With HSE06, we obtain for monoclinic TaMn₂S₆ in C2/m (remark: doubtful: it includes the strain energy of another functional's geometry) an enthalpy of formation of -0.73 eV per atom. With r²SCAN, we obtain for hexagonal Sr₂ZnAgP₂ in P6̄m2 an enthalpy of formation of -0.79 eV per atom. Calculations on monoclinic Ag₂SiTe₃ in C2/c with HISS yield a theoretical direct band gap of 0.951 eV. Calculations on hexagonal Be₂Ta in P6/mmm (on the lattice of Be2Zr) with HSE06 yield a theoretical band gap E_g of 0.00 eV. Calculations on triclinic Sr₄ZrPb₃O₁₂ in P1̄ with PBEsol yield a polycrystalline longitudinal sound velocity of 5.397 km s⁻¹, a polycrystalline shear wave velocity of 2.909 km s⁻¹ and a Debye temperature from elastic wave velocities of 397.5 K. Calculations on B2 CoGa in Pm-3m with HSE06 yield a volume per atom of 11.4 Å3/atom. In experiments on it, the volume is 11.92 Å³/atom (diffraction). Calculations on La2YCuO6 in P2/m with r²SCAN yield a static k value of 23.3. Calculations on orthorhombic BaSc₂Zn₂ in Cmmm with HSE06 yield a volume per atom of 27.6 Å3/atom.